Calculated properties

When monoclinic Co₂Pt₂PdMn₂Ni (C2/m) is calculated with DFT (r2SCAN), the volume is 13.6 Å³/atom. When rhombohedral Ga₅Al₂As₅Sb₂ (R3m) (uniaxial strain ε = +4.5% along [0001]) is calculated with DFT (r2SCAN), the calculated band gap is 0.00 eV. We ran hybrid DFT (HSE06) on monoclinic Mg₂SnCdSe₄ (C2/m) (+1.5% (010) biaxial strain) and found that its calculated band gap is 0.78 eV. We ran DFT-PBEsol on orthorhombic TiTa₂Ge₆ (C222) (uniaxial strain ε = +0.8% along [001]) and found that its density of states within about 0.2 eV of the Fermi level is 0.273 states/eV per atom and its uniaxial stress, positive in tension is 2.862 GPa. When IrPdGe (P4/nmm) is calculated with DFT (r2SCAN), the volume is 15.8 Å³/atom. We ran BEEF-vdW on hcp Al (P63/mmc) (+5.4% shear strain between [0001] and [11-20]) (remark: doubtful: the k-mesh, or the interpolation on it, may be too coarse) and found that its energy relative to the unstrained cell is 2.907 meV/atom and its shear stress is 0.532 GPa. When RbUO3Cl (P21/m) (+2% uniaxial strain along [100]) is calculated with hybrid DFT (HSE06), the calculated smallest direct gap is 3.836 eV. When monoclinic Ti₂W₂CoPt₃Si₈ (C2/m) (pressurized to 8 GPa) is calculated with DFT-PBEsol, the lattice constant a is 9.302 Å, the lattice constant b is 6.703 Å, the lattice constant c is 8.335 Å, the density is 10.21 g/cm³, the mean distance to the nearest neighbour is 2.403 Å and the shortest distance from Pt to its first shell of neighbours is 2.424 Å. When MnAgF6 (R-3) is calculated with DFT (r2SCAN), the largest spin moment on one atom is 2.797 μB. We ran HSE06+D3 on triclinic C₆H₇FO₃ (P1) (remark: doubtful) and found that its hole mass (harmonic mean over directions) is 8.235 m_e. When VN (Fm-3m) at ambient pressure is measured, the volume is 8.82 Å³/atom (293 K, diffraction). We ran DFT (r2SCAN) on rock-salt VN (Fm-3m) (pressurized to 16 GPa) and found that its volume is 8.3 Å³/atom. We ran MACE-MPA-0 (machine-learned potential) on Lu6Bi2O (Fm-3m) (remark: without LO-TO splitting) and found that its highest zone-center phonon is 138 cm-1. We ran TASK on GaVO4 (Cmcm) (-0.75% uniaxial strain along [100]) and found that its calculated smallest direct gap is 4.079 eV. Experiment gives unstrained WB (I41/amd) a volume of 10.27 Å³/atom (diffraction). We ran TM on α-WB (I41/amd) (+4.5% uniaxial strain along [100]) and found that its volume is 10.5 Å³/atom. We ran WC on orthorhombic CdMnOS (Pmmn) (ferromagnetic alignment) and found that its magnetic moment is 1.07 μB/atom. We ran HISS on tetragonal IrCu (I4₁/amd) and found that its volume is 12.9 Å³/atom. We ran GW (G0W0 from r2SCAN) on monoclinic C₈H₁₈N₂O₄ (C2/m) (pressurized to 1 GPa) and found that its calculated band gap is 8.18 eV. When trigonal Ti₅S₆Te₄ (P3m1) is calculated with DFT (LDA), the density of states within about 0.4 eV of the Fermi level is 0.513 states/eV per atom. Measurements on Cu2Te (phase not stated) find a formation enthalpy of -10 kcal/mol (298 K). When Cu2Te (P4/nmm) is calculated with r2SCAN+rVV10+SOC, the formation energy is 0.05 eV/atom. In the lab, C6H6N4O2 (P-1) at ambient pressure shows a volume of 9.31 Å³/atom (153 K, diffraction). When triclinic C₆H₆N₄O₂ (P-1) (pressurized to 4 GPa) is calculated with r2SCAN+D3(BJ) (remark: doubtful: the cell isn't fully relaxed), the volume is 7.8 Å³/atom. We ran MACE-MPA-0 (machine-learned potential) on orthorhombic MnPd₅ (Cmmm) and found that its shear modulus (Hill average) is 52.53 GPa, its Young's modulus (Hill average) is 140.3 GPa, its Poisson's ratio (Hill average) is 0.336, its longitudinal speed of sound in a polycrystal is 4.482 km/s, its transverse speed of sound in a polycrystal is 2.228 km/s and its elastic Debye temperature is 299.5 K. When α-TiAu (-1.5% (110) biaxial strain) is calculated with DFT-PBEsol, the density of states within about 0.2 eV of the Fermi level is 0.508 states/eV per atom, the mean Fermi velocity is 4.038 10⁵ m/s, the energy relative to the unstrained cell is 8.439 meV/atom and the mean in-plane stress, positive in tension is -5.491 GPa. When rhombohedral MgTiBr₆ (R-3) is calculated with HISS, the elastic constant C13 is 16.73 GPa, the elastic constant C33 is 60.79 GPa, the elastic constant C44 is 21.18 GPa, the Poisson's ratio (Hill average) is 0.198, the longitudinal speed of sound in a polycrystal is 3.389 km/s and the transverse speed of sound in a polycrystal is 2.080 km/s. We ran HSE06+D3(BJ) on triclinic C₈H₅ClN₄ (P-1) and found that its electron effective mass is 2.07 m_e. We ran DFT-PBEsol on tetragonal LiAgMoO₄ (I-4) and found that its lattice constant a is 5.025 Å, its lattice constant c is 8.532 Å, its density is 4.236 g/cm³ and its mean distance to the nearest neighbour is 1.876 Å. When cubic RhCo₂ (Fd-3m) is calculated with DFT (r2SCAN), the bulk modulus is 228 GPa. We ran DFT (r2SCAN) on tetragonal FePt₆Ni (P4/mmm) (+1.5% (001) biaxial strain) and found that its magnetic moment is 0.24 μB/atom. When tetragonal Hf₅FeAg₄ (P4/mmm) is calculated with MS-B86bl, the magnetic moment is 0.06 μB/atom. We ran SCAN+rVV10 on tetragonal La₂Ni₄ZnGa₃ (P-4m2) (uniaxial [110] strain of +2.4%, laterally clamped) and found that its calculated band gap is 0.00 eV. When tetragonal ScSiGeTaO₈ (I-4m2) (+0.8% (001) biaxial strain) is calculated with DFT (r2SCAN) (remark: doubtful), the electron effective mass is 2.19 m_e. When NbSn2 (Fddd) (at 4 GPa) is calculated with MS0, the density of states within about 0.4 eV of the Fermi level is 0.493 states/eV per atom. When SnNi3S4 (P-43m) is calculated with GAM, the Poisson's ratio (Hill average) is 0.285, the longitudinal speed of sound in a polycrystal is 3.503 km/s, the transverse speed of sound in a polycrystal is 1.921 km/s and the elastic Debye temperature is 238.9 K.